{"formula": "MnP-type zirconium monotelluride", "xc": "linear response in PBEsol", "electron-phonon coupling λ": 0.29}
{"formula": "Sc₂S₅C₄N₄", "sg": "#12", "xc": "LDA", "electronic permittivity": 5.72, "lowest optical vibration at Γ [cm⁻¹]": 21, "highest vibration at Γ, with the longitudinal shift [cm⁻¹]": 2175, "total width of the hyperbolic ranges [cm⁻¹]": 251, "lowest polar vibration [cm⁻¹]": 21}
{"formula": "V2MoO8", "sg": "Pmmn", "xc": "r2SCAN", "volume [Å³/atom]": 13.3, "observed": "V2MoO8 (Cmm2): volume = 13.18 Å³/atom (diffraction)"}
{"formula": "MoBaN₂", "sg": "#129", "xc": "r2SCAN", "formation energy [eV/atom]": -0.67}